crystal; symmetry; case; functional; result; observed
CaAl2 intermetallic; I41/amd; -; r²SCAN+D3(BJ); volume 21 Å^3/atom; CaAl2 (Fd-3m): volume 21.49 Å³/atom (diffraction)
Cs3RbBr2I2; R-3m; (10-10) surface plane, 6.0 Å slab; DFT (PBEsol); valence band maximum below the vacuum level 4.8 eV; -
CaZn4Cu intermetallic; Cmmm; -; DFT (PBEsol); mean Zn–neighbor distance (6 nearest neighbors) 2.579 Å; -
CrCo3O8; R-3m; sheet, 1 layer; PBE+D3(BJ); cleavage energy 0.3 J m-2; -